Calculated properties

Task: estimate the PBE+D3(BJ) result for a (110) slab of 3C-carborundum (F-43m) (9.2 Å film, hydrogen-capped).
Answer: electron affinity 3.10 eV

Q: What does PET-OMat-S (machine-learned potential) give for monoclinic intermetallic Ti<sub>3</sub>Mo<sub>4</sub> (C2/m)?
A: The volume is 15.9 Å³ per atom.

Task: estimate the PBE+D3(BJ) result for a two-dimensional structure of rhombohedral moly disulfide (5 layers).
Answer: cleavage energy 0.55 J/m²

Q: What does PBEsol give for the tetragonal SnZnBeGeP₄(100) surface (I4̄, tetragonal) (10.8 Å film)?
A: The mean distance to the nearest neighbour is 2.251 Å, the distance between the film's outermost nuclei is 10.11 Å and the shortest distance between two atoms is 2.107 Å.

Q: What does PBE give for a tin-on-nitrogen substitution in rhombohedral Ga<sub>2</sub>NAs (R3m) (1 in 7) (remark: doubtful: it includes the strain energy of another functional's geometry)?
A: The substitution energy is -0.01 eV.

Q: What does r2SCAN+SOC give for a neutral copper antisite on the antimony site in orthorhombic Mg<sub>6</sub>CuSb (magnesium copper antimonide) (Amm2) (32-atom cell)?
A: The density of states within about 0.4 eV of the Fermi level is 0.340 states/eV per atom.

Task: estimate the PBE+D3(BJ) result for P (Cmce).
Answer: lattice constant a 3.323 Å, lattice constant b 10.20 Å and lattice constant c 4.164 Å
When P (Cmce) is measured, a = 3.313, b = 10.473, c = 4.374 Å (orthorhombic black phosphorus (A17), neutron powder diffraction, on the paper's own axes).

Task: estimate the PBE result for hexagonal tantalum monosulfide (P-6m2).
Answer: calculated band gap 0.00 eV

Q: What does PET-MAD-S 1.6+D3(BJ) (machine-learned potential) give for a two-dimensional structure of hexagonal tungsten(IV) sulfide (P6<sub>3</sub>/mmc) (3 layers)?
A: The cleavage energy is 0.50 J/m².

Task: estimate the LDA result for tetragonal Pb<sub>2</sub>SnSe<sub>2</sub>Te (I4/mmm).
Answer: lattice constant a 4.305 Å, lattice constant c 18.27 Å, density 8.028 g/cm³, mean distance to the nearest neighbour 2.996 Å and shortest distance between two atoms 2.960 Å

Task: estimate the PET-MAD-S 1.6 (machine-learned potential) result for a sheet of VS2 (P-3m1) (1 layer) (remark: doubtful: it includes the strain energy of another functional's geometry).
Answer: formation energy -0.99 eV per atom

Task: estimate the PBEsol result for a zinc-on-lithium substitution in rhombohedral LiBiCl<sub>6</sub> (lithium bismuth chloride) (R-3) (1 in 4) (remark: doubtful: the moment doesn't fit the electron count, so bands are partly filled on this k-mesh).
Answer: net spin moment of the cell 0.868 μB and largest spin moment on one atom 0.040 μB

Task: estimate the SevenNet-0+D3(BJ) (machine-learned potential) result for triclinic SnGeSi<sub>2</sub>O<sub>8</sub> (P1).
Answer: shear modulus (Hill average) 22.73 GPa, Young's modulus (Hill average) 48.16 GPa, highest zone-centre vibration of the computed cell 1094 cm⁻¹, energy of mixing from GeSiO4 and SnSiO4 in the P21 structure 6.426 meV/atom, Poisson's ratio (Hill average) 0.059 and longitudinal speed of sound in a polycrystal 3.710 km/s

Q: What does GFN1-xTB (tight binding) give for orthorhombic Co<sub>3</sub>Ni<sub>2</sub>Si<sub>10</sub> (cobalt nickel silicide) (Immm)?
A: The volume is 14.0 Å³ per atom.

Q: What does PW91 give for a phosphorus substitutional in a sheet of carbon (1 in 32)?
A: The electron affinity is 4.19 eV.

Q: What does LDA give for an antimony-on-silicon substitution (site 5 of 6) in trigonal Si<sub>3</sub>CGe<sub>2</sub> (P3m1) (5.56% Sb) (remark: doubtful)?
A: The net spin moment of the cell is 0.000 μB and the largest spin moment on one atom is 0.000 μB.

Task: estimate the HSE06@PBE result for the (11-20) surface of MgSnSSe (R3m) (3.9 Å film).
Answer: electron affinity 2.65 eV

Q: What does PBE give for orthorhombic intermetallic ReAl<sub>6</sub> (Cmcm)?
A: The lattice constant a is 7.632 Å, the lattice constant b is 6.629 Å and the lattice constant c is 9.061 Å.

Task: estimate the PBE result for a neutral Ag-on-Mg antisite (site 2 of 2) in Mg2Ag3In3 (P-6m2) (24-atom cell, from the pure elements).
Answer: formation energy 0.35 eV

Q: What does PBEsol give for a bismuth-on-tin substitution in cubic K<sub>2</sub>Sn<sub>2</sub>O<sub>3</sub> (1 in 8) (remark: doubtful)?
A: The net spin moment of the cell is 0.913 μB and the largest spin moment on one atom is 0.170 μB.

Task: estimate the r2SCAN result for a neutral Mg vacancy in B2 MgAu (Pm-3m) (32-atom cell) (remark: doubtful).
Answer: density of states within about 0.4 eV of the Fermi level 0.285 states/eV per atom

Task: estimate the r2SCAN result for a neutral aluminum self-interstitial in trigonal InGaAlP<sub>3</sub> (indium gallium aluminum phosphide) (P3m1) (24-atom cell, from the pure elements) (remark: doubtful: it includes the strain energy of another functional's geometry).
Answer: formation energy 3.13 eV

Q: What does SevenNet-0+D3(BJ) (machine-learned potential) give for a sheet of Sb2Se2Te (R-3m) (1 layer)?
A: The cleavage energy is 0.52 J/m².

Q: What does PBEsol give for a (10-10) slab of α-disodium disulfide (P-62m) (11.1 Å film)?
A: The ionization potential is 3.78 eV.